First-principles data

Formula; Space group; System; Functional; Calculated bandgap energy [eV]; observed
Sn3SiO8; R-3; +1.5% biaxial strain in the (10-10) plane; HSE06@PBE; 2.22; -
cubic ScN; -; -; HSE; 0.94; band gap 0.9 eV
NiMo2; P-3m1; -; GGA-PBE; 0.00; -
orthorhombic WSr₂O₅; Pnma; (001) plane strained biaxially by +2%; GGA-PBE; 2.88; unstrained WSr2O5 (Pna21): band gap 4.0 eV (powder, UV-vis diffuse reflectance)
cubic CaSi; Fm3̄m; -; revPBE; 0.00; -
γ-AgI; -; (001) plane strained biaxially by +1.5%; HSE; 2.47; unstrained AgI (zincblende, F-43m): band gap 2.8 eV
hexagonal NbTaN₂; P6̄; ε_[0001] = -3%, uniaxial; GGA-PBEsol; 0.00; -
hexagonal Ga₅Hg; P6̄m2; -; r²SCAN; 0.00; -
monoclinic PtRuNa₄Sb₄; C2/m; +2.25% axial strain along [010] at fixed cross-section; BLYP; 0.00; -
α-CsSO₂F; -; (001) plane strained biaxially by -3%; GGA-PBE; 4.57; -
orthorhombic ZrAl₂O₅; Cmcm; (001) plane strained biaxially by +1%; GGA-PBEsol; 4.73; -
rhombohedral Zn₂Cd₂MgO₅; R3m; -; WC; 0.18; -
trigonal Ga₃InSe₂S₂; P3m1; (0001) plane strained biaxially by -0.75%; LDA; 0.86; -
SnF4; I4/mmm; at 2 GPa; LDA; 3.12; -
monoclinic Zn₄SSeTe₂; Pm; under 1.5 GPa; GGA-PBEsol; 0.77; -
wurtzite ZnSe; P63mc; -; HSE06@PBE; 2.45; band gap 2.8 eV (wurtzite)
trigonal AlY₂N₃; P3̄m1; under 8 GPa; HSE06@PBE; 1.46; -
rhombohedral Sn₄S₅Se₃; R3m; -; LDA; 0.36; SnS1.25Se0.75 (alloy, P-3m1): optical gap 1.71 eV (300 K, piezoreflectance)
orthorhombic Al₅GaP₆; Pmm2; constrained to the GaAl₅As₆ lattice; PBE+D3; 1.76; -
trigonal Co₂NiSi₆; P3̄m1; -; revPBE; 0.00; -
GaAl3B2N6; P3m1; at 4 GPa; LDA; 3.70; -
chalcopyrite MgSiN₂; -; -; LDA; 3.51; MgSiN2 (Pna21): band gap 5.6 eV (X-ray emission and absorption)
ideal β-cristobalite GeO₂; -; -; GGA-PBE; 2.89; GeO2 (amorphous): optical gap 5.6 eV (absorption edge, fused glass)
Ga3AlP4; Amm2; -0.75% biaxial strain in the (001) plane; PBE0@PBE; 2.83; -